GaFeF6 [No. 74] was studied in PBE+U, where its volume per atom equals 17.3 Å³/atom. Within r2SCAN meta-GGA, NaZn4Bi3 [R-3m] is found to have a volume per atom of 26.4 Å³/atom. Ni20Nb3B6 [No. 225] was studied in r2SCAN meta-GGA, where its volume per atom equals 10.0 Å³/atom. Within r2SCAN meta-GGA, SnZn2AuY2 [No. 156] is found to have a volume per atom of 22.0 Å³/atom. Within rev-vdW-DF2, cesium strontium iodide [No. 123] is found to have a volume per atom of 46.8 Å³/atom. Within r2SCAN+U, Mn2LaNaO6 [No. 155] is found to have a volume per atom of 10.6 Å³/atom. Within r2SCAN meta-GGA, PdBaH3 [No. 194] is found to have a volume per atom of 14.4 Å³/atom. Within DFT (PBE), Pt2Er3Ge3 [No. 63] (no spin) is found to have a volume per atom of 20.2 Å³/atom. Within DFT (PBE), Ni3K2S4 [No. 70] is found to have a volume per atom of 21.7 Å³/atom. When it is measured, the volume is 20.80 Å³/atom (diffraction). Within r2SCAN meta-GGA, SrO [Cm] is found to have a volume per atom of 19.1 Å³/atom. In experiments on SrO (Fm-3m), the volume is 14.99 Å³/atom (diffraction). CdSrO2 [No. 65] was studied in HSE06 hybrid DFT, where its volume per atom equals 15.0 Å³/atom. Within r2SCAN meta-GGA, GaCoMn [No. 156] is found to have a volume per atom of 12.3 Å³/atom. beryllium carbonate [No. 146] was studied in r2SCAN0, where its volume per atom equals 11.3 Å³/atom. IrLaAs2 [No. 62] was studied in r2SCAN meta-GGA, where its volume per atom equals 21.5 Å³/atom. Fe2LiCs2S4 [No. 5] was studied in r2SCAN meta-GGA, where its volume per atom equals 25.7 Å³/atom. cesium dicyanamide [No. 46] was studied in r2SCAN meta-GGA, where its volume per atom equals 21.1 Å³/atom. Within r2SCAN meta-GGA, KCrBr3 [C2/c] is found to have a volume per atom of 30.5 Å³/atom. Within HSEsol, cesium tetraiodoaluminate [No. 14] is found to have a volume per atom of 48.6 Å³/atom. zabuyelite (Li2CO3) [C2/c] was studied in r2SCAN+D4, where its volume per atom equals 9.5 Å³/atom. Experiment gives it a volume of 9.88 Å³/atom (diffraction). PdMgCs2Br6 [No. 225] was studied in r2SCAN meta-GGA, where its volume per atom equals 31.1 Å³/atom. Within r2SCAN meta-GGA, Pt2NiFe2 [No. 12] is found to have a volume per atom of 13.3 Å³/atom. Within r2SCAN+U, MnAs2O6 [No. 136] is found to have a volume per atom of 9.9 Å³/atom. Within DFT (PBE), SnNi2Sc [No. 194] is found to have a volume per atom of 16.2 Å³/atom. Experimentally, SnNi2Sc (Fm-3m) has a volume of 15.10 Å³/atom (diffraction). Within r2SCAN+D4, Sb2Te3 [Cmcm] is found to have a volume per atom of 30.4 Å³/atom. Experiment gives Sb2Te3 (R-3m) a volume of 31.97 Å³/atom (302 K, diffraction). Ir3ThSi2 [No. 74] was studied in r2SCAN meta-GGA, where its volume per atom equals 16.5 Å³/atom. Within DFT (PBE), Mn4Na3O8 [No. 12] is found to have a volume per atom of 10.9 Å³/atom. Ag3TlS2 [No. 164] was studied in HSE06 hybrid DFT, where its volume per atom equals 28.3 Å³/atom. Measurements on Ag3TlS2 (Pbcn) find a volume of 21.01 Å³/atom (diffraction). Within r2SCAN+U, MoPdF8 [No. 46] is found to have a volume per atom of 15.3 Å³/atom. Within r2SCAN+rVV10, bismuth telluride [No. 12] is found to have a volume per atom of 34.6 Å³/atom. Experimentally, Bi2Te3 (R-3m) has a volume of 33.95 Å³/atom (diffraction). Na2Mo2O7 [P-31m] was studied in DFT (PBE), where its volume per atom equals 19.5 Å³/atom. VFe2O5 [No. 15] was studied in r2SCAN+U, where its volume per atom equals 10.3 Å³/atom. Within r2SCAN meta-GGA, Rb2TeO4 [I4/mmm] is found to have a volume per atom of 16.1 Å³/atom.